DFT results

Crystal	Space group	measured	Theory	Result
Ca3Pd2Cu7	R-3m	-	r2SCAN	reflectivity (450 nm) 51 %; reflectivity (550 nm) 54 %; reflectivity (633 nm) 60 %; reflectivity (650 nm) 61 %
rhombohedral Y3Ni8In	R3m, #160	-	r2SCAN	Re εr at 633 nm wavelength -4.6; imaginary part of the dielectric function at 633 nm 21
tetragonal Sc3Ir2Ag	P4/mmm, #123	-	r2SCAN	ε″ (interband, 3 eV) 8.1; ε″ (interband, 5 eV) 13
Rh3Bi	Pm-3m	-	r2SCAN	bulk modulus B0 201 GPa
Fr2Cd2S3	C2/m	-	r2SCAN+rVV10 shifted to the HSE06 gap	calculated E_onset − Eg 0.17 eV; direct optical absorption onset E_onset at 10 μm⁻¹ 3.53 eV; coefficient of direct absorption for 589 nm light 0.00 per μm; ideal solar cell efficiency for a 0.5 μm thick absorber with direct absorption only 13.7 %
tetragonal TaNb14Fe	P4/mmm, #123	-	r2SCAN	heat of formation 0.02 eV/atom
tetragonal YPd2In7	I4/mmm, #139	-	r2SCAN	unscreened Drude plasma energy 5.28 eV; minimum principal-axis bare plasma energy ħω_p,min 4.27 eV; lowest plasmon frequency 12.02 eV; −Re(ε)/Im(ε) at a wavelength of 633 nm 0.47; solar absorptance of an opaque sample 32 %; visible light transmission (VLT) through a 10 nm film 18 %
monoclinic Na2PdPtO4	P2/m, #10	-	r2SCAN + spin-orbit coupling	spin splitting of the valence band 0.00 meV; coefficient α of the SOC-induced valence-band spin splitting 0.00 eV Å; spin-splitting energy ΔE (CB) 0.00 meV; coefficient α of the linear-in-k spin splitting in the conduction band 0.00 eV Å
hexagonal SrIrAl9	P6_3/mmc, #194	-	r2SCAN	electric field gradient Vzz at Sr -2.00 ×10²¹ V/m²; EFG asymmetry parameter η at the Sr site 0.00; absolute value of eQV_zz/h at the strontium nucleus 14.7 MHz; highest nuclear quadrupole resonance frequency of strontium 2.45 MHz
monoclinic Ba2PdAu2	C2/m, #12	-	r2SCAN	V/N 30.0 Å³ per atom
orthorhombic TeS	P2_12_12_1, #19	-	HSE06	calculated lowest direct bandgap 1.68 eV; calculated band gap with SOC 1.38 eV; calculated smallest direct gap including spin–orbit coupling (SOC) 1.56 eV
Rb2BaZn2Se4	C2/m	-	r2SCAN+rVV10	heat of formation -1.37 eV/atom
monoclinic Ba2SrWO6	P2_1/c, #14	-	r2SCAN	hole effective mass at 14 degrees from the crystallographic c direction 3.1 m₀; hole effective mass at 14 degrees from the direction perpendicular to the bc plane 8.2 m₀; b-axis hole mass mh,b 9.3 m₀
LiMn2O4	C2/m	LiMn2O4 (cubic spinel, Fd-3m): bulk modulus = 119 GPa (powder, 300 K, high-pressure synchrotron XRD); LiMn2O4 (phase not stated): Young's modulus = 95.73 GPa (polycrystal, highly (111)-oriented wafer); LiMn2O4 (spinel, Fd-3m): density = 4.2 g/cm³ (theoretical (X-ray) density)	r2SCAN+U	elastic shear modulus 66.7 GPa; Young's modulus 171 GPa; negative ratio of transverse to axial strain 0.28; calculated density 4.26 g/cm³; B 132 GPa; universal anisotropy index A^U 0.72
LuBiO4	C2/c	-	r2SCAN	lutetium 5d occupation number per atom 1.1; VBM-referenced center of mass of the occupied Lu 5d partial DOS -2.69 eV; lutetium 4f occupation number per atom 14; VBM-referenced center of mass of the occupied Lu 4f partial DOS -1.68 eV; bismuth 6s occupation number per atom 1.0; VBM-referenced center of mass of the occupied Bi 6s partial DOS -8.72 eV
tetragonal Mg3Si2	P4/mbm, #127	-	r2SCAN	ε″ (interband, 0.5 eV) 15; ε″ (interband, 0.75 eV) 20; ε″ (interband, 1 eV) 13; ε″ (interband, 1.25 eV) 18; ε″ (interband, 1.5 eV) 16; ε″ (interband, 2 eV) 27